GeSi2N4 [P-3m1, #164] by r2SCAN+rVV10 -> net magnetic moment 0.0 μB per atom
GeSbAsSe5 [Pnma, #62] by r2SCAN+rVV10 -> computed band gap 0.7 eV
SrZnO2 [Cmcm] by r2SCAN+U -> formation energy -2.2 eV per atom
Au2MoO4(CO2) [I4/mcm, #140] by r2SCAN+rVV10 -> formation energy -0.9 eV per atom
Zn7W3O13 [P1, #1], NSP calculation by r²SCAN -> volume 12 Å³ per atom
ZnPtO2 [P-6m2] by r²SCAN -> volume 11 Å³ per atom
Cu2MnTiO6 [P1] by r2SCAN+U -> net magnetic moment 0.5 μB per atom
V7Cr3B16 [Pmm2] by r²SCAN -> largest atomic moment 1.20 μB, magnetisation 0.00 T, size of the spin polarisation at Fermi level 0.00 %, lead of parallel spins over the best other order -57 meV per magnetic atom
K6MgSi8 [I-42m, #121] by HSE06 -> computed least direct gap 0.70 eV
MnAlOsO6 [P-421m, #113] by HSE06 -> computed least direct gap 1.51 eV
CsPbBSe3 [P63/mmc, #194] by r2SCAN+rVV10 -> density 5.23 g/cm³, energy above competing phases 145 meV/atom, cohesive energy 3.65 eV/atom
CaFeSi [P-6m2, #187] by r²SCAN -> computed band gap 0.1 eV
SrFeN2 [P21/c, #14] by r²SCAN -> density 4.94 g/cm³, cohesive energy 4.57 eV/atom
P3O7 [Pnma, #62], (100) slab by r²SCAN -> ionization potential 7.6 eV
chalcopyrite ZnSiP2 [I-42d, #122] by LAK -> formation energy -0.4 eV per atom [lab value: formation enthalpy = -123.9 kJ/mol]
Cu3AlAs2 [I-42d, #122] by r2SCAN+rVV10 -> net magnetic moment 0.0 μB per atom
Ti2VTeSe4 [P1] by r2SCAN+rVV10 -> density 5.60 g/cm³, energy above competing phases 11 meV/atom, cohesive energy 4.67 eV/atom, states at Fermi level 0.23 per eV per atom
NbVCo [P4122, #91] by PBEsol -> volume 13 Å³ per atom
CsCl-type BaSe, compare: structure by LDA -> volume in LDA 28.96 Å³ per atom, formation energy in LDA -1.968 eV per atom [lab value: BaSe (Fm-3m): volume = 35.94 Å³/atom (diffraction); BaSe (cubic, Fm-3m): formation enthalpy = -364 kJ/mol]
TiTa3N6 [C2/m, #12] by r²SCAN -> density 9.48 g/cm³, energy above competing phases 63 meV/atom, cohesive energy 7.07 eV/atom
Th2Co3P2N2 [I4mm, #107] by r2SCAN+rVV10 (remark: the magnetic order is undecided) -> net magnetic moment 0.0 μB per atom
Co5Ti7N6 [P4/mmm] by r²SCAN -> density 6.35 g/cm³, energy above competing phases 68 meV/atom, cohesive energy 6.01 eV/atom, states at Fermi level 0.30 per eV per atom
Ni3Mn9O16 [P1, #1] by r2SCAN+U -> computed least direct gap 0.43 eV
FeNb11O12 [I4/mmm, #139] by r²SCAN -> formation energy -2.1 eV per atom
Pd2TiIn [Fm-3m, #225] by r²SCAN -> density 9.51 g/cm³, energy above competing phases -26 meV/atom, cohesive energy 4.44 eV/atom, states at Fermi level 0.84 per eV per atom
Co2NbMoS6 [P3m1, #156] by r2SCAN+rVV10 -> volume 16 Å³ per atom
Cu2Mn2WTe6 [P-421m] by r2SCAN+rVV10 -> shear modulus 16 GPa, Young's modulus 39 GPa
Cr2SiBi [C2/m] by the learned potential PET-OMATPES, at its own relaxed structure and not DFT's -> volume in a learned potential, at its own relaxed structure 18.17 Å³ per atom, formation energy in a learned potential, at its own relaxed structures -0.140 eV per atom, energy above rivals in a learned potential, at its own relaxed structures 110 meV per atom
BaLaO2 [R-3m] by r²SCAN -> volume 19 Å³ per atom
CuZr2N3 [R-3m, #166] by r²SCAN -> bulk modulus 201 GPa
La2NiHfO6 [P21/c] by r2SCAN+U+rVV10 -> largest atomic moment 1.71 μB, magnetisation 0.00 T, lead of parallel spins over the best other order -3.6 meV per magnetic atom
CaBe5P4 [P2/m, #10] by r²SCAN -> density 2.37 g/cm³, energy above competing phases 17 meV/atom, cohesive energy 4.04 eV/atom